Simulation summary

PbFCl-type barium hydride bromide was studied in DFT-HSE06, where its theoretical E_g^dir equals 4.19 eV. Within DFT-r2SCAN, Pb2GaNbO6 [Cmc21] is found to have a mean atomic volume of 12.8 Å3/atom. KNa2AgBr4 [P4/mmm, tetragonal] was studied in r2SCAN+rVV10, where its E_form equals -1.45 eV per atom. InGa2AsP2 [C2, monoclinic] was studied in r2SCAN+rVV10, where its mean atomic volume equals 22.6 Å3/atom. Sr2SnSe4 [Fd-3m, cubic] was studied in DFT-HSE06, where its theoretical energy gap equals 0.67 eV. In experiments on Os2Ge3 (Pbcn), the volume is 14.96 Å³/atom (diffraction). Within r2SCAN+rVV10, Os2Ge3 [Pbcn, orthorhombic] is found to have a mean atomic volume of 15.3 Å3/atom. Within DFT-r2SCAN, RbTlTe3 [Imm2] is found to have a net spin moment of 0.00 Bohr magnetons per atom. Na2PtBr6 (sodium hexabromoplatinate(IV)) [P2_1/c, monoclinic] was studied in r2SCAN+rVV10 (remark: without LO-TO splitting), where its ω_max(Γ) equals 232 cm^-1. Within r2SCAN+rVV10, Li2Si6O13 [P-1] (remark: without LO-TO splitting) is found to have an ω_max(Γ) of 1207 cm^-1. full-Heusler Fe2TiGe [Fm-3m] was studied in DFT-r2SCAN, where its net spin moment equals 0.00 Bohr magnetons per atom. Measurements on BaNi2As2 (I4/mmm) find a band gap of 0 eV (metallic, no gap). tetragonal BaNi2As2 [I4/mmm] (double counting: fixed, kelvin: 600) was studied in PBEsol+DMFT at 600 K with a fixed double counting, paramagnetic, where its DMFT bandgap E_g in the PM phase equals 0.0 eV, its mass enhancement m*/m from DFT+DMFT equals 1.2, its DMFT Sommerfeld coefficient per mole of formula units equals 9.8 mJ/(mol K²), its largest long-time local moment (z component, paramagnetic DMFT) equals 0.1 μB and its maximum instantaneous local moment along a single axis (DMFT) equals 1.00 μB. Li4BaBi2Te [P4/mmm, tetragonal] was studied in r2SCAN+rVV10, where its net spin moment equals 0.00 Bohr magnetons per atom. BeO [F-43m] (temperature: 300, bands: hse06, carriers: holes, doping: 19) was studied in phonons at Γ and the response to a field (r2SCAN), where its static dielectric constant used in AMSET equals 6.9 and its effective polar optical phonon energy equals 137 meV. Hg2Nb2O7 [P4_12_12, tetragonal] was studied in DFT-r2SCAN, where its high-frequency dielectric constant equals 6.75, its frequency of the lowest-lying optic mode at the zone centre equals -78 cm^-1 and its highest zone-centre phonon wavenumber with the longitudinal-optical (LO) correction equals 881 cm^-1. NbHS2 [P6_3/mmc, hexagonal] was studied in DFT-r2SCAN, where its mass per unit volume equals 4.07 g/cm^3. Within HSE06+D3, La2CBr2 [R-3m, rhombohedral] is found to have a net spin moment of 0.00 Bohr magnetons per atom. Cs6AgPb8 [R-3, rhombohedral] was studied in r2SCAN+rVV10, where its net spin moment equals 0.00 Bohr magnetons per atom. Within an independent-particle absorption spectrum (r2SCAN+rVV10, shifted to HSE06's gap), KAuBr2 [I4/mcm] is found to have an optical birefringence at 589 nm of 0.328, a refractive index at 589 nm of 2.06 and a theoretical absorption onset offset E_onset − E_g of 0.59 eV. Within DFT-r2SCAN, LiOs2Be7Si2 [P3m1, trigonal] is found to have a mass per unit volume of 7.38 g/cm^3, an energy above the convex hull of competing phases of 36 meV atom⁻¹, a cohesive energy per atom of 4.80 eV per atom and a total DOS at the Fermi energy of 0.33 per eV per atom. KLiSe [P4/nmm] was studied in DFT-r2SCAN, where its net spin moment equals 0.00 Bohr magnetons per atom. K4S3Cl2 [Pnma, orthorhombic] was studied in DFT-r2SCAN, where its r2SCAN electronic dielectric constant equals 3.03. ZnScAlO4 [R3m, rhombohedral] was studied in DFT-r2SCAN (remark: without LO-TO splitting), where its ω_max(Γ) equals 708 cm^-1. Hg2Ta3S6 [P-6m2] was studied in vdW-DF-cx, where its mean atomic volume equals 21.0 Å3/atom. Within at 0 K, r2SCAN, RbGeIO6 [P312, trigonal] is found to have a maximum clamped Pockels coefficient r^S of 0.55 pm/V, a maximum n³r (clamped) of 3.0 pm/V and a maximum clamped electro-optic figure of merit n³r/ε (ε along the field) of 0.37 pm/V. PtAu [R-3m, rhombohedral] was studied in DFT-r2SCAN, where its r2SCAN resistivity of a square wire of width 8 nm at 300 K equals 12.1 μΩ cm. ZnBe4S5 [C2] was studied in r2SCAN's bands fitted to HSE06's (with spin-orbit coupling), where its E_g of the adopted band structure in HSE06 with spin-orbit interaction equals 4.07 eV. Within PBEsol, Reuss's bound at 300 K, hexagonal zirconium monoxide is found to have a bulk modulus in the Reuss approximation at 300 K calculated with the PBEsol functional of 207 GPa. SiClF2 [P-1, triclinic] was studied in DFT-r2SCAN, where its net spin moment equals 0.00 Bohr magnetons per atom. Within a calculation of effective masses (r2SCAN on HSE06's structure, without spin-orbit coupling), Ba2BiNbO6 [R-3, rhombohedral] is found to have a smallest principal effective mass of holes of 0.38 m_e, a maximum eigenvalue of the hole effective-mass tensor of 0.54 m_e, an energy separation to the next band at the valence band maximum of 1.99 eV, a smallest vertical gap to the next band up among states near the conduction band edge of 0.30 eV and a smallest separation ΔE_min to the next band for near-edge hole states of 1.55 eV. AgMo6S8 [R-3] was studied in r2SCAN+rVV10, where its mean atomic volume equals 18.0 Å3/atom. Sc2Ru6C [Fm-3m, cubic] was studied in r2SCAN+rVV10, where its net spin moment equals 0.00 Bohr magnetons per atom. Zr6RuPb2 [P-62m] was studied in DFT-r2SCAN, where its mass per unit volume equals 8.74 g/cm^3, its energy above the convex hull of competing phases equals 19 meV atom⁻¹, its cohesive energy per atom equals 5.48 eV per atom and its total DOS at the Fermi energy equals 1.15 per eV per atom.